DFT results

[HSE06+BSE] CaSc2SnO6 (R3): refractive index at 589 nm including excitonic effects = 2.122
[HSE06+BSE] α-gallium sesquioxide, -1.2% biaxial strain in the (10-10) plane: refractive index at 589 nm including excitonic effects = 2.075 [experiment: Ga2O3 (R-3c): refractive index = 2.01 (film, 269 nm, at 633 nm, spectroscopic ellipsometry)]
[HSE06+BSE] Ba2CaS3 (P-3m1): refractive index at 589 nm including excitonic effects = 2.441
[G0W0+BSE] GaAl2N3 (Cmc2_1), on the lattice of InAl2N3: refractive index at 589 nm including excitonic effects = 2.270 [experiment: GaAl2N3 (alloy, P63mc): refractive index = 2.211 (film, along c, prism coupling at 632.8 nm)]